With HSEsol, we obtain for CsTlTi2O5 (Cm) a formation energy of -2.6 eV/atom. Calculations on LiH$_{5}$TeO$_{6}$ (P1, no. 1) with r2SCAN+rVV10 yield a formation energy of -1.2 eV/atom. With r2SCAN, we obtain for InTlBa$_{2}$ (Fm$\bar{3}$m, no. 225) a formation energy of -0.5 eV/atom. With r2SCAN, we obtain for B2 CdAu a formation energy of -0.2 eV/atom. When it is measured, the formation enthalpy is -37.8 kJ/mol. With r2SCAN, we obtain for RhFe$_{2}$P (I$\bar{4}$, no. 82) a formation energy of -0.4 eV/atom. Calculations on SmMg3N3 (R3m) with r2SCAN yield a formation energy of -1.0 eV/atom. Calculations on BeBON (P3m1) with PBE yield a formation energy of -1.8 eV/atom. Calculations on Rh$_{6}$CaAs$_{4}$ (P$\bar{6}$m2, no. 187) with r2SCAN yield a formation energy of -0.7 eV/atom. Calculations on Na2UF6 (P321) with r2SCAN+U yield a formation energy of -3.6 eV/atom. Calculations on MnThSi$_{2}$ (Cmcm, no. 63) with r2SCAN yield a formation energy of -0.6 eV/atom. Calculations on KBaBiWO6 (F-43m) with r2SCAN yield a formation energy of -2.3 eV/atom. With r2SCAN, we obtain for U2TiO6 (Ccce) a formation energy of -3.5 eV/atom. Calculations on MnO (Pa-3) with r2SCAN yield a formation energy of -1.8 eV/atom. As measured, MnO (manganosite, Fm-3m) has a formation enthalpy of -92 kcal/mol (298 K). With r2SCAN, we obtain for W$_{2}$Ta$_{3}$C$_{4}$ (P$\bar{3}$m1, no. 164) a formation energy of -0.4 eV/atom. With PBE, we obtain for BeNi$_{2}$Si (P2$_{1}$, no. 4) a formation energy of -0.5 eV/atom. Calculations on AlMg$_{2}$NaS$_{4}$ (Cm, no. 8) with r2SCAN+rVV10 yield a formation energy of -1.5 eV/atom. Calculations on rock-salt EuTe with r2SCAN yield a formation energy of -2.0 eV/atom. Experimentally, it has a formation enthalpy of -389.9 kJ/mol (rock-salt, 298 K). With r2SCAN, we obtain for Ir$_{2}$Gd (P6$_{3}$/mmc, no. 194) a formation energy of -0.8 eV/atom. When Ir2Gd (Fd-3m) is measured, the formation enthalpy is -210 kJ/mol (powder, direct synthesis calorimetry). Calculations on CrFeZnO$_{4}$ (P$\bar{4}$m2, no. 115) with r2SCAN yield a formation energy of -2.0 eV/atom. Calculations on WCl$_{4}$ (Fdd2, no. 43) with r2SCAN+U+rVV10 yield a formation energy of -1.0 eV/atom. As measured, WCl4 (C2/m) has a formation enthalpy of -443.08 kJ/mol (298 K). Calculations on Mo$_{2}$FeCoN$_{4}$ (P2$_{1}$/m, no. 11) with r2SCAN yield a formation energy of -0.4 eV/atom. Calculations on La2Pd3Zn14 (R-3m) with r2SCAN yield a formation energy of -0.4 eV/atom. With r2SCAN, we obtain for Cr3CP (Cmcm) (no spin) a formation energy of -0.1 eV/atom. With r2SCAN+rVV10, we obtain for pyrochlore-type TiPbO$_{3}$ a formation energy of -2.4 eV/atom. In experiments on TiPbO3 (macedonite, P4mm), the formation enthalpy is -1198.7 kJ/mol (298.15 K).